Computed values

formula; symmetry; system; theory; remark; work function φ [eV]; experiment
IrNiSi2; Pmn21; (100) surface, 3.5 Å film; DFT (LDA); -; 4.64; -
strontium boride (311); Pm-3m, No. 221; 3.8 Å thick film; PBEsol+D3; -; 3.71; SrB6 (Pm-3m): work function 2.67 eV (thermionic emission)
Ag3Zn (111); Pm-3m, No. 221; 6.9 Å thick film; DFT-PBEsol; -; 4.52; -
Fe2CoNi; P4/mmm; (110) surface, 8.1 Å film; WC; -; 4.67; -
beta-LiAl; Fd-3m; (110) surface, 6.7 Å film; DFT-PBEsol; -; 4.09; -
gray antimony (Sb); -; (0001)-oriented surface, 11.1 Å thick film; DFT-PBEsol; -; 4.45; Sb (rhombohedral, R-3m): work function 4.6 eV
C11b CuHf2 (001); -; 22.0 Å thick film; DFT-PBEsol; -; 4.02; -
CuO2Sn; P4mm, No. 99; nanosheet, N = 3 layers; PBE+D2; doubtful; 5.01; -
half-Heusler MnPtSb (110); -; 11.0 Å thick film; BLYP; -; 4.08; -
Te; -; (0001) film, about 8 Å thick; DFT-HSE06; -; 5.03; -
3R-TaS2; R3m; sheet, 3 layers; PBE+rVV10L; -; 5.98; TaS2 (P63/mmc): work function 5.6 eV
FeSi-type GeRu (001); -; 7.2 Å thick film; DFT-PBEsol; -; 4.71; -
HfO4Sn (010); Cmmm, No. 65; 3.4 Å thick film; DFT-PBE; -; 5.97; -
distrontium nitride (11-20); R-3m, No. 166; 3.8 Å thick film; r2SCAN+D3(BJ); -; 1.83; -
CaMgSi; P-6m2; (11-20) surface, 9.1 Å film; DFT-PBEsol; -; 3.84; -
titanium monosilicide (010); Cmmm, No. 65; 8.4 Å thick film; DFT (LDA); -; 3.89; -
AgAl3; -; (010)-oriented film, approx. thickness: 12 Å, orientation: {110} (parent cubic basis), substitution: Ni for outermost Ag; DFT-PBE; -; 4.19; -
Sr2PdZnSi6; Cm; (010) surface, 6.6 Å film; DFT-PBE; -; 3.71; -
copper; -; (001)-oriented film, t ≈ 11 Å, outermost Cu atoms replaced with Al; DFT-PBE; -; 4.47; -
CdNa2Pb (110); F-43m, No. 216; 8.0 Å thick film; DFT-PBEsol; -; 3.07; -
carbon; -; substitutional B in a sheet, doped with 3.12% boron, biaxially strained in-plane by +2%; DFT-r2SCAN; -; 5.19; -
CoCu3 (001); Cmcm, No. 63; 7.0 Å thick film; DFT-PBEsol; -; 4.72; -
body-centered cubic niobium metal (110); -; 18.7 Å thick film; DFT-PBE; -; 4.50; work function 4.63 eV ((110) face)
Ga4Pt (110); Ccce, No. 68; 10.1 Å thick film; rev-vdW-DF2; -; 4.30; -
L12 Fe3Ni; Pm-3m; (111) surface, 6.0 Å film; DFT-PBEsol; -; 5.09; -
CrO4Ti (100); Pmn21, No. 31; 7.3 Å thick film; DFT-PBEsol; -; 5.41; -
NbWSi4; C2/m; (100) surface, 4.0 Å film; rev-vdW-DF2; -; 4.56; -
GeHf2 (101); I4/mcm, No. 140; 6.2 Å thick film; DFT-PBEsol; -; 3.53; -
B19 MoIr; Pmma; (100) surface, 11.1 Å film; DFT-PBE; -; 4.80; -
Al3Ru2; -; (001)-oriented film, t ≈ 7 Å, outermost Al atoms replaced with Cu; DFT-PBE; -; 4.66; -
CNV2 (110); P4/mmm, No. 123; 10.3 Å thick film; DFT-PBE; -; 4.11; -
titanium(IV) telluride; R3m, No. 160; nanosheet, 1L; PBE+SOC; doubtful; 5.13; TiTe2 (1T-CdI2 type, P-3m1): work function 5.5 eV ((001) face, very-low-energy electron diffraction)